First-principles data

Hf1 K2 Pb1 Te4 in P2/m, no. 10, at 0.5 GPa / r²SCAN+rVV10 / volume 34.0 Å³ per atom
C1 N1 Nb1 Zr2 in C2, no. 5 / r²SCAN+SOC / volume 14.1 Å³ per atom
Cr2 Mn1 in Cmcm, no. 63, +1.6% (010) biaxial strain / r²SCAN+rVV10 / volume 11.2 Å³ per atom
1T-hafnium diselenide, uniaxially strained by -1.6% along [1-100] / vdW-DF3-opt1 / volume 24.3 Å³ per atom
AcAgOSe in P4/nmm / HSE06 / volume 21.3 Å³ per atom
Ag3 Au1 Bi4 Sr4 in Cm, no. 8 / r2SCAN / volume 30.1 Å³ per atom
Au4 Br1 Cl1 Cs6 in I4/mmm, no. 139 / PET-MAD-S 1.6 (machine-learned potential) / volume 38.4 Å³ per atom
Cd1 Hg2 S4 Zn1 in Cm, no. 8 / r2SCAN / volume 24.1 Å³ per atom
theta-manganese mononitride in I4/mmm, no. 139, +2.4% (001) biaxial strain / MACE-MPA-0 (machine-learned potential) / volume 9.4 Å³ per atom
C2 Co1 Cr2 Fe3 Ga2 in Fmmm, no. 69 / r2SCAN / volume 11.3 Å³ per atom
Al1 As1 Se1 Zn1 in R3m, no. 160 / PBEsol / volume 22.6 Å³ per atom
Bi2 Se2 Te1 in C2/m, no. 12 / r²SCAN+D3(BJ) / volume 30.9 Å³ per atom; vs measured: Bi2 Se2 Te1 (R-3m): volume 29.43 Å³/atom (diffraction)